Task: estimate the PBEsol+DMFT result for V4C3O in Cmmm.
Answer: computed band-gap energy 0.0 eV

Task: estimate the PBEsol+D3(BJ) result for Mg6Se2TeS3 in P1.
Answer: computed band-gap energy 2.5 eV

Task: estimate the DFT-HSE06 result for In4Al2PSb5 in P3m1 (same cell size and shape as In4Al2PAs5).
Answer: computed band-gap energy 0.3 eV

Task: estimate the DFT-HSE06 result for MgZn3S4 in R3m (same cell size and shape as MgZn3Se4).
Answer: computed band-gap energy 2.7 eV
Experiment gives Zn0.75Mg0.25S (alloy, P63mc) a band gap of 3.95 eV (film, 300 K, optical transmission).

Q: What does DFT-HSE06 give for Al3P2As in Imm2 (at a pressure of 2 GPa)?
A: The computed band-gap energy is 2.1 eV.

Task: estimate the DFT (LDA) result for TiNi5 in Cmmm (uniaxial strain ∥ [001]: -3%).
Answer: computed band-gap energy 0.0 eV

Q: What does B3PW91 give for Na3CrH6 in R-3?
A: The computed band-gap energy is 5.0 eV.

Task: estimate the WC result for SrPb5Te6 in C2/m (at a pressure of 4.5 GPa).
Answer: computed band-gap energy 0.9 eV

Task: estimate the DFT-HSE06 result for Y2GaTe in R-3m (same cell size and shape as La2GaTe).
Answer: computed band-gap energy 0.0 eV

Task: estimate the DFT-HSE06 result for Li2O in P42/mnm.
Answer: computed band-gap energy 5.2 eV
As measured, Li2O (Fm-3m) has a band gap of 8.0 eV.

Q: What does HISS give for CrAu4 in C2/m (+4.5% biaxial strain in the (001) plane)?
A: The computed band-gap energy is 0.0 eV.

Q: What does DFT-HSE06 give for Sn5C3Si2 in Cm?
A: The computed band-gap energy is 0.0 eV.

Task: estimate the GW (G0W0 from r²SCAN) result for Al3PAsSb in C222 (uniaxial strain ∥ [010]: -1%).
Answer: computed band-gap energy 1.6 eV

Q: What does MVS give for LiNbO3-type ZnGeO3 (uniaxial strain ∥ [11-20]: -1%)?
A: The computed band-gap energy is 2.9 eV.

Q: What does HSE06+D3(BJ) give for WSTe in P-6m2 (remark: doubtful)?
A: The computed band-gap energy is 0.3 eV.

Task: estimate the GLLB-SC result for MgZn3SSe3 in Pmm2.
Answer: computed band-gap energy 3.0 eV

Task: estimate the DFT (LDA) result for HP1-SiS2 in P21/c.
Answer: computed band-gap energy 3.0 eV

Q: What does DFT-HSE06 give for CuIn2SnBi in P3m1?
A: The computed band-gap energy is 0.0 eV.

Task: estimate the TPSS result for Ba2Zn2SnAs in P-6m2.
Answer: computed band-gap energy 0.0 eV

Q: What does DFT-r2SCAN give for La2Ni4ZnGe3 in P-4m2 (same cell size and shape as La2Rh4ZnGe3)?
A: The computed band-gap energy is 0.0 eV.

Task: estimate the BEEF-vdW result for SrGa3 in R-3m.
Answer: computed band-gap energy 0.0 eV

Q: What does PBE0 give for RbGaH4 in F-43m (+1% biaxial strain in the (111) plane)?
A: The computed band-gap energy is 6.6 eV.

Q: What does DFT-HSE06 give for K2TlInCl8 in I-4 (at a pressure of 2 GPa)?
A: The computed band-gap energy is 4.0 eV.

Task: estimate the HISS result for Ti3Te in Pm-3m.
Answer: computed band-gap energy 0.0 eV